Calculated properties

At the SCAN+rVV10 level, Ga2Br3I3 in P-6, hexagonal (at a pressure of 3 GPa) shows a computed band-gap energy of 2.29 eV. According to HSE06, Al3Ga2InAs6 in P3m1, trigonal has a computed band-gap energy of 1.13 eV. According to r2SCAN, BaPtO3 (barium platinate) in P6_3/mmc, hexagonal (constrained to the BaNiO3 lattice) has a computed band-gap energy of 0.46 eV. At the SG4 level, Ni3RuGe2Si2 in Amm2, orthorhombic (uniaxial [010] strain of +2%, laterally clamped) shows a computed band-gap energy of 0.00 eV. According to WC, Mn2P (dimanganese phosphide) in I4/mcm, tetragonal has a computed band-gap energy of 0.00 eV. Experiment gives Mn2P (P-62m) a band gap of 0 eV (a metal, no gap). According to HSE06, ZnHg2MgTe4 in P-4m2, tetragonal (uniaxially strained by +0.5% along [001]) has a computed band-gap energy of 1.11 eV. According to GW (G0W0 from r2SCAN), Pb2SeTe in R-3m, rhombohedral has a computed band-gap energy of 0.92 eV. When PbSe0.5Te0.5 (alloy, Fm-3m) is measured, the band gap is 0.3 eV (300 K, optical gap). According to HSE06, InSnBa2 in Cm, monoclinic has a computed band-gap energy of 0.00 eV.